## ordered In0.5Al0.5As0.5Sb0.5 (Pmm2)
DFT (PBEsol) results
volume per atom: 28.4 A^3/atom

## Fe1 Ni1 Pt2 (P4/mmm)
DFT (PBE) results
volume per atom: 13.8 A^3/atom

## ordered Hf0.5Ti0.5N (P-6m2)
DFT (PBE) results
volume per atom: 10.7 A^3/atom

## kalsilite (KAlSiO4) (P6_3)
SevenNet-l3i5 (machine-learned potential) results
volume per atom: 15.0 A^3/atom
expt.: volume 14.35 Å³/atom (diffraction)

## bcc chromium
DFT (PBE) results
remark: doubtful
volume per atom: 11.5 A^3/atom
expt.: volume 11.99 Å³/atom (diffraction)

## ScRuFe2O6 (R3)
DFT (PBE) results
volume per atom: 10.8 A^3/atom

## Al1 Hg1 O2 (R-3m), at 8 GPa
DFT (PBEsol) results
volume per atom: 11.0 A^3/atom

## tungsten mononitride (WN) (C2/m)
PET-OMAD-S (machine-learned potential) results
remark: doubtful
volume per atom: 11.5 A^3/atom
expt.: WN (P-6m2): volume 10.23 Å³/atom (diffraction)

## ordered Ba1.5Sr0.5NiO3 (Cc)
PBE+U results
volume per atom: 17.1 A^3/atom

## ordered Mg0.5Zn0.5Te (P3m1)
DFT (PBEsol) results
volume per atom: 30.6 A^3/atom

## Al1 Hf2 Zr1 (Pmm2), -0.8% biaxial strain in the (010) plane
PET-MAD-S 1.6 (machine-learned potential) results
volume per atom: 20.8 A^3/atom

## Co2 I1 P1 (P-6m2)
PW91 results
volume per atom: 16.3 A^3/atom

## Fe (Fm-3m)
DFT (PBEsol) results
volume per atom: 10.0 A^3/atom
expt.: Fe (Im-3m): volume 11.77 Å³/atom (300 K, diffraction)

## Ti2 W5 (Fmmm)
DFT (PBEsol) results
volume per atom: 15.7 A^3/atom

## Pb1 Si1 Sn2 (P2_1/m)
MACE-MPA-0 (machine-learned potential) results
volume per atom: 33.0 A^3/atom

## MgZnCl4 (Cmmm)
DFT (PBE) results
volume per atom: 22.3 A^3/atom